* Fe₅Co₄Ge (space group R3̄m): r2SCAN meta-GGA shear elastic modulus 113 GPa, elastic modulus 287 GPa
* TaMoO₅ (space group C2/c): r2SCAN+U shear elastic modulus 92 GPa, elastic modulus 240 GPa
* Ni₃VO₄(AsO₄) (space group C2/m): r2SCAN+U shear elastic modulus 73 GPa, elastic modulus 189 GPa
* C40 CrSi₂ (space group P6₂22): r2SCAN meta-GGA shear elastic modulus 176.4 GPa, elastic modulus 416 GPa [experiment: shear modulus = 153.3 GPa (single crystal), Young's modulus = 354.6 GPa]
* Co₂MnSi (space group P4/mmm): r2SCAN meta-GGA shear elastic modulus 126 GPa, elastic modulus 320 GPa
* CoPd₅Si₃ (space group Amm2): DFT (PBEsol) shear elastic modulus 56 GPa, elastic modulus 154 GPa
* Ca₂ZrCrC₂N₂ (space group P6₃/mmc): r2SCAN meta-GGA shear elastic modulus 117 GPa, elastic modulus 281 GPa
* Y4Co3IO14 (space group R-3m): r2SCAN+U shear elastic modulus 86 GPa, elastic modulus 220 GPa
* V₂SiO₄ (space group Fd3̄m): r2SCAN+U shear elastic modulus 109 GPa, elastic modulus 278 GPa
* CdZnTe₂ (space group P4̄m2): r2SCAN+rVV10 shear elastic modulus 18 GPa, elastic modulus 48 GPa
* MnFeIn₂O₆ (space group Pmmn): r2SCAN+U shear elastic modulus 74 GPa, elastic modulus 195 GPa
* Rb₆Ti₇Te₁₄ (space group P3̄): r2SCAN meta-GGA shear elastic modulus 18 GPa, elastic modulus 44 GPa
* tetragonal BiCoO₃ (space group P4mm): r2SCAN+U shear elastic modulus 39 GPa, elastic modulus 102 GPa
* L12 TiCo3 (space group Pm-3m): r2SCAN meta-GGA shear elastic modulus 65 GPa, elastic modulus 177 GPa
* Al3O4(OH) (space group Cc): r2SCAN meta-GGA shear elastic modulus 159 GPa, elastic modulus 387 GPa
* NaOH (space group Pbcm): r2SCAN meta-GGA shear elastic modulus 27 GPa, elastic modulus 66 GPa